Simulation summary

r2SCAN gives VCaSrO3 in P2/c (2/2 superlattice) (remark: not the ground state) a max. atomic spin moment ms of 2.368 Bohr magnetons. r2SCAN predicts that Zr2Ti2Mn3Rh in P4mm (2 + 2 superlattice) (remark: doubtful) has an average DOS within approximately ±0.4 eV of the Fermi level of 0.873 states/eV per atom, a degree of spin polarisation around EF of -33.55 % and a max. atomic spin moment ms of 3.530 Bohr magnetons. PBEsol gives GaAg3Ca2 in R-3m an atomic volume of 20.7 Å³/atom. LAK gives Pb3In3Ir4 in P2/m (1/1 superlattice) an average DOS within approximately ±0.4 eV of the Fermi level of 0.404 states/eV per atom. PBEsol gives U2SbAsSe2 in P2_1/m (2/2 superlattice) an atomic volume of 22.2 Å³/atom. PBEsol predicts that ZrTiMo2Mg2C2 in P3m1 (1 + 1 superlattice) has an atomic volume of 15.3 Å³/atom. PBEsol predicts that hexagonal close-packed elemental ruthenium has a calculated VBM–CBM gap of 0.00 eV. In the lab, it shows a band gap of 0 eV (a metal, no gap). HSEsol predicts that AgTi4 in I4/mmm has a calculated VBM–CBM gap of 0.00 eV. PBEsol predicts that AlNi2B2 in Cmmm has a formation energy of -0.27 eV atom⁻¹. r2SCAN predicts that Y2SeSF2 in P2/c (2/2 superlattice) has a calculated VBM–CBM gap of 3.04 eV. LDA predicts that Mg4CaBaSb4 in Cmme (2/2 superlattice) (remark: doubtful) has a hole conductivity effective mass (directional harmonic mean) of 0.328 m0. HISS gives RhMnAu2S4 in P2/c (2/2 superlattice) (remark: doubtful: the cell isn't fully relaxed) an average DOS within approximately ±0.4 eV of the Fermi level of 0.068 states/eV per atom, a degree of spin polarisation around EF of 99.22 % and a max. atomic spin moment ms of 3.898 Bohr magnetons. PBEsol gives Tl2Zn4NbTa in P4/mmm (2/2 superlattice) (remark: doubtful: the k-mesh, or the interpolation on it, may be too coarse) a reflectance R at λ = 589 nm of 52.91 %, a RI at 589 nm of 4.215 and an extinction coefficient κ (λ = 589 nm) of 2.934. MACE-MPA-0 (machine-learned potential) predicts that SrSe2Te in P-421m has a single-crystal elastic constant C44 of 8.02 GPa, a maximum zone-centre phonon frequency ω_max of the modelled cell of 189.6 cm^-1, a Hill-averaged Poisson ratio of 0.328, an aggregate compressional wave velocity VP of 2.915 km/s, a transverse elastic wave velocity in the polycrystal of 1.476 km/s and a θD from the mean sound velocity of 160.8 K. r2SCAN gives Sr2RuNbO6 in Fm-3m an a-axis length of 7.967 Å, a ρ_calc of 6.112 g/cm^3, an average nearest-neighbor distance of 2.147 Å and an average bond length from Sr to its 12 closest atoms of 2.817 Å. SOGGA gives GaAlFe2Cr4 in Pmmn (2/2 superlattice) an average DOS within approximately ±0.4 eV of the Fermi level of 0.839 states/eV per atom. HSE06+D3(BJ) predicts that GeAsSe in C2/m has a calculated VBM–CBM gap of 1.13 eV. revTPSS gives VCr2 in Fd-3m an atomic volume of 12.1 Å³/atom. r2SCAN predicts that AgLaO3 in Ama2 has an a-axis length of 5.700 Å, a lattice parameter b of 13.12 Å, a c-axis lattice parameter of 4.004 Å, a ρ_calc of 6.537 g/cm^3, an average nearest-neighbor distance of 2.079 Å and an average bond length from Ag to its 4 closest atoms of 1.996 Å. LAK gives Nb2ZrN in P4/nmm a calculated VBM–CBM gap of 0.00 eV. HSE06 gives AlHfTi6 in P-3m1 (2/2 superlattice) (remark: doubtful: it includes the strain energy of another functional's geometry) a formation energy of -0.11 eV atom⁻¹. r2SCAN predicts that Rh2CaSrO2 in Pmmm (2/2 superlattice) has a ρ_calc of 6.057 g/cm^3, an average nearest-neighbor distance of 2.151 Å, an a-axis length of 3.880 Å, a lattice parameter b of 3.912 Å, a c-axis lattice parameter of 13.20 Å and an average bond length from Ca to its 4 closest atoms of 2.492 Å. PBEsol gives Ga4HoY in F-43m (1/1 superlattice) an atomic volume of 18.9 Å³/atom. PBEsol predicts that Zn2Ni2Ge in P-3m1 has a calculated VBM–CBM gap of 0.00 eV.